First-principles data

Calculations on a nanosheet of BiSbS3 with DFT-LDA yield an EA of 5.43 eV.

Calculations on TiWO5 (space group Pmc21) with DFT (PBE) (remark: doubtful: it includes the strain energy of another functional's geometry) yield an E_form of -2.37 eV atom⁻¹.

With GFN1-xTB (tight binding), we obtain for SiGe (space group P21/m) (remark: without LO-TO splitting) a highest-frequency Γ mode without LO–TO splitting of 429 cm^-1. When Si0.5Ge0.5 (diamond-type random alloy, Fd-3m) is measured, the highest zone-centre phonon is 490 cm⁻¹ (film, 300 K, Raman scattering).

Calculations on RbGeBr3 (space group Pm-3m) (pressure: 2 GPa) with PET-OMat-S (machine-learned potential) yield a vL (polycrystal) of 3.494 km s⁻¹, a transverse elastic wave velocity in the polycrystal of 1.847 km s⁻¹ and a θD^el of 193.2 K.

Calculations on ScB3N4 (space group Imm2) with PBE+D3(BJ) yield a density of states within about 0.2 eV of the Fermi energy of 0.185 states/eV per atom.

With DFT (PBE), we obtain for CuAu-ordered GaAlAs2 (space group P-4m2) a calculated smallest direct gap of 0.849 eV.

With PET-OMat-S (machine-learned potential), we obtain for Ag5CuSn2 (space group Pm) (ε_[010] = -1%, uniaxial) an energy difference ΔE with respect to the unstrained lattice of 0.286 meV/atom and a uniaxial tensile stress (negative in compression) of -0.489 GPa.

With rev-vdW-DF2, we obtain for rock-salt GeSe (space group Fm-3m) an E_form of -0.25 eV atom⁻¹. In experiments on GeSe (Pnma), the formation enthalpy is -50.3 kJ/mol, or -0.26066 eV/atom (298.15 K).

Calculations on hexagonal diamond (C) with DFT-LDA (remark: without LO-TO splitting) yield a highest-frequency Γ mode without LO–TO splitting of 1350 cm^-1. Experimentally, C (diamond, Fd-3m) has a highest zone-centre phonon of 1332.3 cm⁻¹ (triply degenerate, only first-order mode, Raman).

Calculations on HfZr2Ti2N5 (space group C2/m) (-1% biaxial strain in the (001) plane) with SevenNet-0 (machine-learned potential) yield an energy difference ΔE with respect to the unstrained lattice of 3.347 meV/atom and a direction-averaged in-plane stress σip (positive for tension) of -4.845 GPa.

With WC, we obtain for Cu2CoSnSe4 (space group Fmm2) (+1.5% shear strain between [100] and [010]) a magnetic moment of 0.00 Bohr magnetons per atom.

With DFT (PBEsol), we obtain for PbSrZrSnO6 (space group F-43m) an E_form of -2.44 eV atom⁻¹.

With rev-vdW-DF2, we obtain for SbBN2 (space group Pmma) a volume of 12.8 Å³ per atom.

With DFT (PBE), we obtain for RbKAu6S4 (space group Cm) a volume of 29.1 Å³ per atom.

Calculations on TaNb2VO10 (space group Amm2) (+1% (100) biaxial strain) with DFT (PBEsol) yield an a-axis lattice constant of 7.005 Å, a lattice constant b of 7.098 Å, a c of 9.348 Å, a density ρ of 4.128 g/cc, an average nearest-neighbour interatomic distance of 1.816 Å and a shortest O–X distance (X in the first shell) of 1.719 Å.

Calculations on Pb2SnHgTe4 (space group I4/mmm) with MACE-MPA-0 (machine-learned potential) yield a volume of 33.3 Å³ per atom.

With DFT (PBEsol), we obtain for HfZrTi2O8 (space group I-4) an E_form of -3.38 eV atom⁻¹.

With SevenNet-0 (machine-learned potential), we obtain for Cu2ScGaO4 (space group P-3m1) (remark: without LO-TO splitting) a highest-frequency Γ mode without LO–TO splitting of 702 cm^-1.

With DFT (PBE), we obtain for LuGa3O6 (space group Cm) (-1.2% (010) biaxial strain) (remark: doubtful) a directionally averaged hole effective mass (harmonic mean) of 0.991 m_e.

With PW91, we obtain for LaIn3 (space group Pm-3m) (remark: doubtful) a mean carrier speed at the Fermi energy of 6.006 10⁵ m/s.

Calculations on TaWN2 (space group Pmm2) with DFT (PBE) yield a density of states within about 0.2 eV of the Fermi energy of 0.403 states/eV per atom and a mean carrier speed at the Fermi energy of 5.035 10⁵ m/s.

Calculations on BaMnAsCl (space group Cm) (+3.6% biaxial strain in the (001) plane, other dimensions held) with DFT-LDA yield a largest local magnetic moment (spin contribution) of 3.977 μB.

With DFT (PBEsol), we obtain for CoNiGeSi (space group Pmm2) ((010)-plane biaxial strain: +2.4%, cell clamped out of plane) an average nearest-neighbour interatomic distance of 2.396 Å, a shortest Ni–X distance (X in the first shell) of 2.399 Å and a longest Ni–neighbour distance in the first coordination sphere of 2.443 Å.

Calculations on Y2Sc2InN5 (space group I4mm) (-1% (001) biaxial strain) with DFT (PBE) yield a volume of 13.2 Å³ per atom.

Calculations on a nanosheet of NbSeTe with DFT (r2SCAN) yield a lowest zone-center optical phonon frequency (negative if imaginary) of 104.6 cm^-1.

With DFT (PBEsol), we obtain for LaLuTa2O8 (space group C2) ((100)-plane biaxial strain: -3.6%, cell clamped out of plane) a directionally averaged hole effective mass (harmonic mean) of 2.332 m_e, an energy difference ΔE with respect to the unstrained lattice of 42.69 meV/atom and a direction-averaged in-plane stress σip (positive for tension) of -15.88 GPa.

With DFT (r2SCAN), we obtain for frohbergite (FeTe2) (remark: without LO-TO splitting) a highest-frequency Γ mode without LO–TO splitting of 270 cm^-1.

Calculations on MoNbSi4 (space group Amm2) with BLYP (remark: doubtful: it includes the strain energy of another functional's geometry) yield an E_form of 0.11 eV atom⁻¹.

Calculations on In2GeHfO7 (space group Cm) with MACE-MPA-0 (machine-learned potential) yield a bulk modulus B0 of 111 GPa.

With DFT (PBEsol), we obtain for CrPd3Co2O6 (space group C2/m) (-1.5% (001) biaxial strain) a density of states within about 0.4 eV of the Fermi energy of 0.392 states/eV per atom, a near-EF spin polarization of 19.73 %, a largest local magnetic moment (spin contribution) of 2.125 μB, an energy difference ΔE with respect to the unstrained lattice of 5.103 meV/atom and a direction-averaged in-plane stress σip (positive for tension) of -5.399 GPa.

Calculations on AsSb3 (space group Cm) (+0.5% biaxial strain in the (100) plane) with rVV10 yield an a-axis lattice constant of 12.11 Å, a lattice constant b of 4.249 Å, a c of 4.890 Å, a density ρ of 5.815 g/cc, an average nearest-neighbour interatomic distance of 2.781 Å and a shortest As–X distance (X in the first shell) of 2.707 Å.

With DFT-LDA, we obtain for CrIn2TiO6 (space group P-6m2) a density ρ of 6.193 g/cc, an average nearest-neighbour interatomic distance of 1.977 Å, an a-axis lattice constant of 3.310 Å, a c of 12.02 Å and a mean distance between the chromium site and the 5 closest atoms of 1.927 Å.